Calculated properties

PdSb$_{2}$ (palladium diantimonide) (Fm-3m) by PBEsol+DMFT → largest paramagnetic-state d-shell local moment at long times 0.000 μ_B, largest instantaneous d-shell moment m$_{inst}$ 0.731 μ_B, m*/m$_{band}$ 1.009
Ga$_{3}$AlAs$_{3}$Bi (R3m) by HSE06 hybrid DFT → electronic DOS in a window of about ±0.2 eV centered on the Fermi energy 0.020 states/eV per atom
Hf-Ru-Ni-Zn compound HfRuNiZn (Pmmm) by PET-OMat-S (machine-learned potential) → compression modulus 168 GPa
ordered Mg$_{0.2}$Cd$_{0.4}$Zn$_{0.4}$S (Imm2) by WC → E$_{f}$ -0.8 eV per atom
LiCdBO$_{3}$ (lithium cadmium borate) (P-1) by optPBE-vdW (remark: doubtful: it includes the strain energy of another functional's geometry) → E$_{f}$ -2.1 eV per atom
Se$_{4}$O$_{9}$ (R-3), (0001) biaxial strain, ε = -3% by rVV10 → strain-induced change in total energy 11.21 meV/atom, avg. in-plane stress (+ = tension) -5.165 GPa
CdSrBaB$_{2}$O$_{6}$ (Cm) by DFT (PBEsol) → compression modulus 92 GPa
Nb-Ag-Au compound NbAg$_{2}$Au (I4/mmm) by DFT (PBEsol) (remark: without LO-TO splitting) → highest optical phonon frequency at Γ 203 1/cm
W-Co compound WCo$_{5}$ (P-62m), at the lattice parameters of CuCo$_{5}$ by HSE06 hybrid DFT → calculated electronic band gap 0.0 eV
α-cobalt metal (P6$_{3}$/mmc), -2% strain applied along the [1-100] axis by EAM (force field) (remark: without LO-TO splitting) → highest optical phonon frequency at Γ 360 1/cm
MoNiGe (P-6m2) by PBEsol+DMFT → largest paramagnetic-state d-shell local moment at long times 0.263 μ_B, largest instantaneous d-shell moment m$_{inst}$ 1.787 μ_B, m*/m$_{band}$ 1.291
ordered Ba$_{0.5}$Sr$_{0.5}$La$_{2}$ZnO$_{5}$ (I422) by r2SCAN meta-GGA → orientationally averaged effective hole mass (harmonic average) 1.065 m_0, highest zone-center phonon frequency of the computed cell 633.1 1/cm, ΔE$_{mix}$ vs. I4/mcm BaLa$_{2}$ZnO$_{5}$ and I4/mcm SrLa$_{2}$ZnO$_{5}$ 0.702 meV/atom
La$_{2}$Zr$_{2}$O$_{7}$ (lanthanum zirconium oxide) (C2/m) by AM05 → average volume per atom 18 Å³/atom [lab value: La2Zr2O7 (Fd-3m): volume 14.26 Å³/atom (diffraction)]
Ru2Ti2CN (Pm) by DFT (PBEsol) (remark: doubtful: it relaxed to a cell whose proportions differ from the given one's by over 8%) → room-temperature resistivity 115 μΩ-cm
manganese indium gallium telluride (MnInGaTe$_{4}$) (I-4), at the lattice parameters of MgInGaTe$_{4}$ by DFT (PBEsol) (remark: without LO-TO splitting) → highest optical phonon frequency at Γ 197 1/cm
NbMoN (P31m) by DFT (PBEsol) → E$_{f}$ -0.7 eV per atom
Li2CdBr4 (P-42m) by DFT (PBEsol) → orientationally averaged effective hole mass (harmonic average) 1.044 m_0, isotropic shear modulus μ (Hill approximation) 5.45 GPa, Young's modulus (Voigt–Reuss–Hill average) 14.40 GPa, C$_{11}$ 16.92 GPa, C$_{12}$ 9.93 GPa
ThCa$_{2}$TeS$_{3}$ (Amm2) by r2SCAN meta-GGA → E$_{f}$ -2.2 eV per atom
NaCs$_{2}$SbSe$_{4}$ (I-42m) by MACE-MPA-0+D3(BJ) (machine-learned potential) → lowest zone-center optical phonon frequency (negative if imaginary) 32.84 1/cm
NaPN$_{2}$ (I-42d), at the lattice parameters of CuPN$_{2}$ by DFT (PBEsol) (remark: without LO-TO splitting) → highest optical phonon frequency at Γ 1202 1/cm
Cu10InSn (C2/m), -0.8% biaxial strain in the (010) plane by HSE12s → electronic DOS in a window of about ±0.4 eV centered on the Fermi energy 0.209 states/eV per atom
strontium thorium bromide (SrThBr$_{6}$) (R-3) by r2SCAN meta-GGA → average volume per atom 38 Å³/atom
WSi$_{5}$C$_{6}$ (P3m1) by r2SCAN+SOC → E$_{f}$ -0.1 eV per atom
Ge$_{8}$SiC (Imm2), -3.6% (001) biaxial strain, out-of-plane dimension fixed by PET-OMAD-S (machine-learned potential) (remark: without LO-TO splitting) → highest optical phonon frequency at Γ 548 1/cm